Calculated properties

formula, symmetry, case, experiment, theory, remark, computed band gap [eV]
HfVSe₄, #12, "2D slab, 2 layers", -, PBEsol, -, 0.00
GeSiO₄, #7, "(010) surface, 7.1 Å film", -, HSE06@PBE, -, 4.95
Cd₅STe₄, #160, "(11-20) surface, 4.5 Å film", -, LDA, -, 1.91
CrAlB3, Cm, "(010) surface, 4.4 Å film", -, PBEsol, doubtful, 0.00
magnesium metatitanate, -, "slab model of the (0001) surface, about 9 Å thick, with Sr for the outermost Mg", -, HSE03, -, 3.15
lutetium pyrosilicate, #12, "(110) surface, 15.9 Å film", "bulk Lu2Si2O7 (C2/m): optical gap 7.15 eV (10 K, exciton peak in synchrotron VUV luminescence excitation)", HSE06, -, 5.80
Sr₂ZrTiO₆, #225, -, -, HSE06, -, 4.02
zinc-blende aluminum arsenide, -, -, band gap 2.16 eV, PBEsol+D3(BJ), -, 1.46
SnGeSSe, P21/m, "sheet, 1 layer", -, LDA, -, 0.94
B₂NAs, #12, "(010) surface, 6.6 Å film", -, PBE, -, 0.29
PtNiGeSi, #11, "(010) surface, 3.6 Å film", -, PBEsol, -, 0.00
Mg4ZnCd2O7, Cm, -, -, HSE03, -, 2.52
InGaN₂, #156, "(11-20) surface, 5.0 Å film", "In0.5Ga0.5N (alloy, wurtzite, P63mc): band gap 1.75 eV (film, 295 K, optical absorption)", HSE06@PBE, -, 1.63
Ge₂PBr, #31, -, -, HSE06@PBE, -, 1.52
Pb₃STe₂, #139, "(100) surface, 6.7 Å film", -, LDA, -, 0.00
IrRhZnGe, #216, "(110) surface, 6.5 Å film", -, PBE, -, 0.00